With WC, we obtain for HfTa2CrC4 [C2/m] a total magnetic moment per atom of 0.27 μB per atom.

With WC, we obtain for Fe2In3 [P-3m1] (+2% biaxial strain in the (0001) plane, other dimensions held) a total magnetic moment per atom of 0.92 μB per atom.

Calculations on FeSeSN3Cl2 [P-1] with rev-vdW-DF2 yield a total magnetic moment per atom of 0.12 μB per atom.

With r2SCAN meta-GGA, we obtain for TiMoCr2N4 [Pmm2] (at 4.5 GPa) a total magnetic moment per atom of 0.72 μB per atom.

With HSE06 hybrid DFT, we obtain for ordered VRhAs0.75P0.25 [Pm] (cell parameters taken from Nb4Rh4As3P) a total magnetic moment per atom of 0.76 μB per atom.

Calculations on OsCuC5N6O [I4mm] with PBEsol+SOC yield a total magnetic moment per atom of 0.07 μB per atom.

With r2SCAN meta-GGA, we obtain for Pt3PdCo4 [P4mm] (magnetic ordering: ferromagnetic) a total magnetic moment per atom of 1.20 μB per atom.

Calculations on Li2ReCl6 [P-31m] (cell parameters taken from Li2ReBr6) with r2SCAN+rVV10 yield a total magnetic moment per atom of 0.33 μB per atom.

With r2SCAN meta-GGA, we obtain for Mn2Ni4PtPd [Pmmm] a total magnetic moment per atom of 1.37 μB per atom.

Calculations on NbMoTi2O8 [C222] (-1.5% (001) biaxial strain) with DFT (PBEsol) yield a total magnetic moment per atom of 0.21 μB per atom.

Calculations on Fe2B [I4/mcm] (+2.4% biaxial strain in the (001) plane, other dimensions held) with TM yield a total magnetic moment per atom of 1.35 μB per atom. When unstrained Fe2B (Al2Cu type, I4/mcm) is measured, the saturation moment per atom is 1.28 μB (bulk magnetic measurements).

Calculations on FeCoNi [Amm2] (on the lattice of FePtNi) with DFT (PBEsol) yield a total magnetic moment per atom of 1.70 μB per atom. Experimentally, unstrained Fe0.333Co0.333Ni0.333 (alloy, Fm-3m) has a saturation moment per atom of 1.702 μB (5 K, SQUID magnetometry).

Calculations on MnFeGe [P6_3/mmc] with DFT-LDA yield a total magnetic moment per atom of 0.89 μB per atom.

With DFT (PBEsol), we obtain for TaNbVO6 [Cm] (spins up-up-down) a total magnetic moment per atom of 0.11 μB per atom.

Calculations on RbCuGaF6 [P312] with DFT (PBEsol) yield a total magnetic moment per atom of 0.11 μB per atom.

Calculations on CaEuMg4Cu4 [P-1] with MS-PBEl yield a total magnetic moment per atom of 0.71 μB per atom.